DFT results

| formula | symmetry | system | theory | remark | result | measured |
|---|---|---|---|---|---|---|
| Ti2S3Se | P3m1 | under 1 GPa | PBE+D3(BJ) | - | cell volume per atom 19 Å^3/atom | - |
| gamma-CuBr | F-43m | under uniaxial strain of +1.6% in the [110] direction, other dimensions fixed | PET-MAD-S 1.6 (machine-learned potential) | - | lowest optical-branch frequency at the BZ center (negative for an imaginary mode) 127.8 1/cm | - |
| hexagonal LiO | P63/mmc | -1.5% (0001) biaxial strain | LDA | - | CBM effective mass 0.92 mₑ | - |
| NiAg | Cmmm | - | PBEsol | - | net spin moment 0.1 μ_B/atom | - |
| CsICl2 | R-3m | shear strain of +3% between the [0001] and [1-100] directions | PBE+D3 | - | ΔE vs. the undeformed cell 0.662 meV/atom; shear component of the stress tensor 0.186 GPa | - |
| BaSnS2 | P21/c | uniaxial strain ε = -1% along [010] | r²SCAN | - | cell volume per atom 29 Å^3/atom | unstrained BaSnS2 (P21/c): volume = 28.57 Å³/atom (diffraction) |
| willemite-II Si3N4 | I-43d | - | PBE | - | low-frequency dielectric constant 9 | Si3N4 (phase not stated): static permittivity = 7 (microwave) |
| rock salt MgTe | - | starting from the halite prototype | PBE+D3(BJ) | - | formation energy -0.8 eV/atom | MgTe (P63mc): formation enthalpy = -208 kJ/mol (powder, tabulated experimental enthalpy) |
| Ti4Fe2O | C2/m | +1.5% biaxial strain in the (001) plane | PBEsol | doubtful | DOS near EF (about ±0.2 eV) 0.962 states/eV per atom | - |
| MnFe5Se6 | P-3m1 | - | MACE-MPA-0 (machine-learned potential) | - | isotropic shear modulus μ (Hill approximation) 35.45 GPa; E_Hill 88.82 GPa; C11 109.4 GPa; C12 40.78 GPa; C13 38.31 GPa; C33 88.21 GPa | - |
| cubic perovskite SrNbO3 | Pm-3m | - | revTPSS | - | DOS near EF (about ±0.2 eV) 0.241 states/eV per atom | - |
| CuPt-type InGaAs2 | - | - | PBE | - | unit-cell parameter a 4.223 angstrom; cell length c 20.74 angstrom; ρ 5.200 g cm⁻³; average nearest-neighbor distance ⟨dNN⟩ 2.539 angstrom; minimum first-shell distance around As 2.485 angstrom; maximum first-shell bond length around arsenic 2.676 angstrom | - |
| Rb4Au6S5 | P31m | - | PBEsol | - | CBM effective mass 0.60 mₑ | - |
| Ga3AlAs4 | Cm | -4.5% biaxial strain parallel to (010), zero out-of-plane strain | LDA | - | average nearest-neighbor distance ⟨dNN⟩ 2.358 angstrom; minimum first-shell distance around Ga 2.360 angstrom; maximum first-shell bond length around gallium 2.378 angstrom | - |
| Cd2In2O5 | P63/mmc | - | PBE | - | lowest optical-branch frequency at the BZ center (negative for an imaginary mode) 21.18 1/cm | - |
| RbCOF3 | P21/c | - | r²SCAN | - | cell volume per atom 15 Å^3/atom | - |
| CsCrP2Se7 | C2 | under 0.5 GPa | HSEsol | - | highest spin moment of any atom 3.089 μB | - |
| Sr2BiTaO6 | P4/mmm | - | vdW-DF2 | doubtful | DOS near EF (about ±0.2 eV) 0.100 states/eV per atom | - |
| NaAgPdH4 | P42/mmc | - | SevenNet-l3i5 (machine-learned potential) | doubtful: it relaxed to a cell whose proportions differ from the given one's by over 8% | formation energy 0.0 eV/atom | - |
| TaSiC2 | P3m1 | P3m1 atomic arrangement with 12% mixed pairs | SevenNet-0 (machine-learned potential) | - | cell volume per atom 12 Å^3/atom | - |
| Co3Ni2Si10 | I4/mmm | - | MACE-MPA-0 (machine-learned potential) | - | C44 98.26 GPa; Poisson's ratio (Voigt–Reuss–Hill average) 0.341; longitudinal acoustic velocity (polycrystalline average) 7.601 km/s; speed of sound (shear waves, polycrystal) 3.731 km/s; Debye temperature from elastic constants 529.2 K | - |
| 4H-SiC | - | under 2 GPa | r²SCAN | - | cell volume per atom 10 Å^3/atom | SiC (R3m) at ambient pressure: volume = 10.35 Å³/atom (diffraction) |
| YSc2InN4 | P4mm | -2.25% (001) biaxial strain | PBEsol | - | cell volume per atom 12 Å^3/atom | - |
| HfTiS2Se2 | - | sheet, uniaxially strained by +1% along a shortest lattice vector | PBE | doubtful | electron affinity 5.5 eV | - |
| MgGeSb2 | Pna21 | +1% biaxial strain parallel to (001), zero out-of-plane strain | PBEsol | - | CBM effective mass 0.04 mₑ | - |
| delafossite AgAlO2 | R-3m | - | PBE+D3(BJ) | - | calculated energy gap 1.4 eV | optical gap = 3.6 eV (powder, diffuse reflectance) |
| MoVS3Te | Pmn21 | - | optB88-vdW | - | cell volume per atom 20 Å^3/atom | - |
| PbSi2C2Sn | P3m1 | - | PET-OMAD-S (machine-learned potential) | - | cell volume per atom 17 Å^3/atom | - |
| Li3Ge | Fm-3m | - | PBE | - | DOS near EF (about ±0.2 eV) 0.334 states/eV per atom; average electron speed at the Fermi level 7.522 10⁵ m/s | - |
| In2Ga3Al3N8 | Pm | -0.5% (001) biaxial strain | PET-OMAD-S (machine-learned potential) | - | ΔE vs. the undeformed cell 0.656 meV/atom; avg. in-plane stress (+ = tension) -1.777 GPa | - |
| Mo4S5Se3 | Pm | -1.6% biaxial strain in the (001) plane | PBE+D3(BJ) | - | cell volume per atom 18 Å^3/atom | - |
| Cr3Si | Pm-3n | - | r²SCAN | - | formation energy -0.2 eV/atom | formation enthalpy = -30 kcal/mol (298 K) |